MnFePtPd [Pmmm] | MACE-MPA-0 (machine-learned potential) (remark: not the ground state) | volume: 14.4 Å³/atom
SnWO5 [I4mm] | PET-OMAD-S (machine-learned potential) | volume: 18.6 Å³/atom
SnGeSe₄ [I-4], (001)-plane biaxial strain: +0.75% | GGA-PBE | volume: 32.3 Å³/atom
Zr₃Si [P4₂/n] | CHGNet 0.3.0 (machine-learned potential) | volume: 20.8 Å³/atom
TiO₂(B) [C2/m] | rigid-ion Morse (force field) (remark: doubtful: it relaxed to a cell whose proportions differ from the given one's by over 8%) | volume: 12.2 Å³/atom; vs expt.: TiO2 (P42/mnm): volume 10.41 Å³/atom (diffraction)
WMoO6 [P4/mmm], at 3 GPa | PET-OMat-S (machine-learned potential) | volume: 13.9 Å³/atom
Co₂InSb [P2₁] | GGA-PBEsol | volume: 15.1 Å³/atom
Y₆AlC₂Pb [P4/mmm], (001)-plane biaxial strain: -3% | WC | volume: 21.6 Å³/atom
GaAl₂AsSb₂ [P3m1] | GGA-PBE | volume: 27.9 Å³/atom
HfNbO₄ [P-4m2], -4.5% strain applied along the [100] axis | GGA-PBEsol | volume: 10.4 Å³/atom
GeHf₅N₈ [I-4] | PW91 | volume: 13.3 Å³/atom
Cs₂CuInCl₆ [Fm-3m] | PET-OMat-S (machine-learned potential) | volume: 27.8 Å³/atom
CSi₅ [P3m1] | GGA-PBEsol | volume: 16.6 Å³/atom
anatase-type SnO₂ [I4₁/amd] | rVV10 | volume: 14.4 Å³/atom; vs expt.: SnO2 (P42/mnm): volume 11.92 Å³/atom (diffraction)
TiRuIr₂O₈ [Pmmm], (001)-plane biaxial strain: +1% | MACE-MPA-0 (machine-learned potential) | volume: 11.2 Å³/atom
SnSi₅C₆ [P3m1], -1% strain applied along the [0001] axis | GFN1-xTB (tight binding) | volume: 11.5 Å³/atom
GeSnO4 [P-6m2] | r2SCAN meta-GGA | volume: 24.4 Å³/atom
YFe₃GaBi [P-6m2], +3% strain applied along the [1-100] axis | GGA-PBEsol | volume: 17.3 Å³/atom
CdZn₄O₅ [Cm], (001)-plane biaxial strain: +0.8% | GGA-PBEsol | volume: 12.7 Å³/atom
cubic perovskite CaSnO₃ [Pm-3m], pressure: 10 GPa | PET-MAD-S 1.6+D3(BJ) (machine-learned potential) | volume: 12.2 Å³/atom; vs expt.: CaSnO3 (Pm-3m) at ambient pressure: volume 10.97 Å³/atom (diffraction)
In₂GaAlS₆ [R3] | MACE-MPA-0 (machine-learned potential) | volume: 20.4 Å³/atom
Ni₄GeSi₃ [R3], (11-20)-plane biaxial strain: -1.5% | GGA-PBEsol | volume: 11.4 Å³/atom
SnSiGeO₆ [P2] | DFT-LDA | volume: 16.9 Å³/atom
MoB [I41/amd] | PET-OMAD-S (machine-learned potential) | volume: 10.2 Å³/atom; vs expt.: volume 10.23 Å³/atom (diffraction)
MnRuCo₂Sn₂ [P-3m1] | GGA-PBE | volume: 14.8 Å³/atom
CuO [P6₃mc] | GGA-PBE | volume: 11.7 Å³/atom; vs expt.: CuO (C2/c): volume 10.13 Å³/atom (diffraction)
B3P2As [I-4m2], +1% uniaxial strain along [100] | MACE-MPA-0+D3(BJ) (machine-learned potential) | volume: 12.1 Å³/atom
WMo₃S₈ [Pmm2], (010)-plane biaxial strain: +2.4% | PBE+D3(BJ) | volume: 18.0 Å³/atom
HfO₂ [P4₂/nmc], pressure: 8 GPa | r2SCAN meta-GGA | volume: 10.7 Å³/atom; vs expt.: HfO2 (P21/c) at ambient pressure: volume 11.53 Å³/atom (diffraction)
Pt₂GeSi [Pmc2₁], (001)-plane biaxial strain: +0.75% | MACE-MPA-0 (machine-learned potential) | volume: 16.1 Å³/atom
C15 ScAl₂ | SevenNet-l3i5 (machine-learned potential) | volume: 18.2 Å³/atom
VReTe₄ [P-6m2], pressure: 0.5 GPa | rVV10 | volume: 26.3 Å³/atom